DFT results

Task: estimate the r²SCAN result for tantalum chromium nitride (TaCrN2) [#156].
Answer: lattice constant a 3.143 Å, lattice constant c 5.567 Å, density 9.100 g/cm³, mean distance to the nearest neighbour 1.936 Å and mean distance from Ta to its 4 nearest neighbours 2.083 Å

Task: estimate the r2SCAN+D3(BJ) result for Ta2Se [P4/nmm].
Answer: lattice constant a 3.366 Å and lattice constant c 9.925 Å
Experimentally, Ta2Se (P4/nmm) has a = 3.375, c = 9.832 Å.

Task: estimate the GGA-PBE result for ordered Sn0.2Ge0.8S0.2Te0.8 [#160].
Answer: lattice constant a 4.208 Å, lattice constant c 54.28 Å, density 5.696 g/cm³, mean distance to the nearest neighbour 2.827 Å and shortest distance between two atoms 2.750 Å

Q: What does r²SCAN give for Nb4AsP3 [Pmm2]?
A: The lattice constant a is 3.357 Å, the lattice constant b is 3.374 Å and the lattice constant c is 11.54 Å.

Q: What does GGA-PBEsol give for GeSb2Te4 [R-3m]?
A: The lattice constant a is 4.246 Å and the lattice constant c is 38.78 Å.
Experimentally, GeSb2Te4 (R-3m) has a = 4.24, c = 41.125 Å (stable, layered).

Task: estimate the GGA-PBEsol result for NbAsP [C2/m].
Answer: lattice constant a 9.144 Å, lattice constant b 3.322 Å and lattice constant c 7.568 Å

Task: estimate the r²SCAN result for HfTiGe2Si2 [F222].
Answer: lattice constant a 5.014 Å, lattice constant b 8.620 Å, lattice constant c 8.824 Å, density 7.450 g/cm³, mean distance to the nearest neighbour 2.623 Å and mean distance from Hf to its 10 nearest neighbours 2.794 Å

Q: What does r²SCAN give for vanadium chromium arsenide (VCrAs2) [#26]?
A: The lattice constant a is 3.306 Å, the lattice constant b is 6.152 Å, the lattice constant c is 5.710 Å, the density is 7.228 g/cm³, the mean distance to the nearest neighbour is 2.396 Å and the shortest distance between two atoms is 2.380 Å.

Task: estimate the GGA-PBEsol result for P incorporated on the S sublattice in zinc sulfide (ZnS) [#119] (12.5% P doping, -1% biaxial strain in the (001) plane).
Answer: lattice constant a 3.751 Å, lattice constant c 5.444 Å, mean distance from the doped site to its 4 nearest neighbours 2.292 Å and change in volume per atom 0.386 %

Q: What does r²SCAN give for In3Al2As5 [Cm]?
A: The lattice constant a is 13.88 Å, the lattice constant b is 4.189 Å and the lattice constant c is 10.28 Å.

Task: estimate the rev-vdW-DF2 result for tantalum molybdenum oxide (TaMoO4) [#187].
Answer: lattice constant a 2.896 Å and lattice constant c 9.867 Å

Task: estimate the PBE+D3(BJ) result for Cl incorporated on the S sublattice (next to 3 W) in tungsten tantalum sulfide (WTaS4) [#187] (substitution level 1/16).
Answer: lattice constant a 3.224 Å, lattice constant c 11.90 Å, mean distance from the doped site to its 3 nearest neighbours 2.485 Å and change in volume per atom -1.327 %

Q: What does PBE+D3(BJ) give for ordered Sb2Se0.5S2.5 [#8]?
A: The lattice constant a is 18.38 Å, the lattice constant b is 3.903 Å, the lattice constant c is 6.760 Å, the density is 5.013 g/cm³, the mean distance to the nearest neighbour is 2.706 Å and the β of the conventional cell is 97.12 °.

Q: What does GGA-PBEsol give for Cl incorporated on the O sublattice in BaPbAlTaO6 [#119] (substitution level 1/18)?
A: The lattice constant a is 5.552 Å, the lattice constant c is 8.475 Å, the mean distance from the doped site to its 2 nearest neighbours is 2.514 Å and the change in volume per atom is 6.632 %.

Q: What does GGA-PBE give for hexagonal WSi2 [#180]?
A: The lattice constant a is 4.618 Å and the lattice constant c is 6.651 Å.
Experiment gives WSi2 (P6222) a = 4.614, c = 6.414 Å (CrSi2 type, hexagonal, 300 K).

Task: estimate the GGA-PBEsol result for ordered Hf0.5Zr0.5O2 [#14].
Answer: lattice constant a 5.807 Å, lattice constant b 4.832 Å, lattice constant c 5.806 Å, density 7.369 g/cm³, mean distance to the nearest neighbour 2.079 Å and β of the conventional cell 112.6 °

Task: estimate the DFT-LDA result for chromium molybdenum nitride (CrMoN2) [#156].
Answer: lattice constant a 2.746 Å and lattice constant c 10.70 Å

Q: What does GGA-PBE give for TiNbAl6 intermetallic [#65]?
A: The lattice constant a is 5.440 Å, the lattice constant b is 8.644 Å and the lattice constant c is 5.440 Å.

Q: What does GGA-PBEsol give for hexagonal close-packed Ag?
A: The lattice constant a is 2.865 Å, the lattice constant c is 4.695 Å, the density is 10.73 g/cm³, the mean distance to the nearest neighbour is 2.865 Å and the shortest distance between two atoms is 2.865 Å.
Experiment gives Ag (P63/mmc) a = 2.93, c = 4.79 Å (diffraction). Experiment gives Ag (phase not stated) a density of 10.5 g/cm³ (293 K, cubic).

Q: What does PBE+D3(BJ) give for ordered MoS0.75Se0.75Te0.5 [#6]?
A: The lattice constant a is 5.668 Å, the lattice constant b is 3.282 Å and the lattice constant c is 12.77 Å.

Q: What does GGA-PBEsol give for yttrium scandium aluminum nitride (YSc3Al3N7) [#160]?
A: The lattice constant a is 3.090 Å and the lattice constant c is 52.71 Å.

Task: estimate the GGA-PBEsol result for Si incorporated on the As sublattice in rhombohedral NaAsF6 [#148] (substitution level 1/4).
Answer: lattice constant a 5.359 Å, lattice constant c 14.11 Å, mean distance from the doped site to its 6 nearest neighbours 1.700 Å and change in volume per atom 1.564 %

Q: What does GGA-PBEsol give for SiC [#36] ((11-20) biaxial strain, ε∥ = +2%)?
A: The lattice constant a is 3.068 Å, the lattice constant b is 5.441 Å and the lattice constant c is 10.28 Å.

Q: What does GGA-PBEsol give for Co incorporated on the Pd sublattice in iridium palladium germanide (IrPdGe) [#129] (substitution level 1/8)?
A: The lattice constant a is 3.864 Å, the lattice constant c is 6.149 Å, the mean distance from the doped site to its nearest neighbour is 2.452 Å and the change in volume per atom is -0.397 %.

Q: What does PBE+D3(BJ) give for ordered AlTe0.25Se0.25S0.5 [#156]?
A: The lattice constant a is 3.728 Å and the lattice constant c is 16.17 Å.

Q: What does GGA-PBE give for Br incorporated on the S sublattice in NiPS [#198] (substitution level 1/8)?
A: The lattice constant a is 5.597 Å, the mean distance from the doped site to its 4 nearest neighbours is 2.457 Å and the change in volume per atom is 2.497 %.

Q: What does GGA-PBEsol give for GeSi2 [P3m1]?
A: The lattice constant a is 3.895 Å and the lattice constant c is 9.515 Å.

Task: estimate the GGA-PBEsol result for Ga incorporated on the Cd sublattice in cadmium indium oxide (CdIn2O4) [#141] (substitution level 1/4).
Answer: lattice constant a 6.461 Å, lattice constant c 9.199 Å, mean distance from the doped site to its 4 nearest neighbours 1.948 Å and change in volume per atom -1.612 %

Q: What does GGA-PBEsol give for potassium lead iodide (K4PbI6) [#55]?
A: The lattice constant a is 9.886 Å, the lattice constant b is 20.01 Å, the lattice constant c is 4.511 Å, the density is 4.188 g/cm³, the mean distance to the nearest neighbour is 3.348 Å and the mean distance from Pb to its 6 nearest neighbours is 3.214 Å.

Q: What does r²SCAN give for Hf4TiC2N3 [#8]?
A: The lattice constant a is 5.558 Å, the lattice constant b is 3.209 Å and the lattice constant c is 13.11 Å.

Q: What does rev-vdW-DF2 give for thallium indium niobium sulfide (Tl4InNbS6) [#8]?
A: The lattice constant a is 21.60 Å, the lattice constant b is 4.005 Å, the lattice constant c is 7.374 Å and the β of the conventional cell is 101.0 °.

Q: What does DFT-LDA give for Ag3Cu3Sn2 [Pmm2] (under -0.75% of biaxial strain in the (100) plane (on the ordered crystal's own axes))?
A: The lattice constant a is 4.482 Å, the lattice constant b is 5.672 Å and the lattice constant c is 4.853 Å.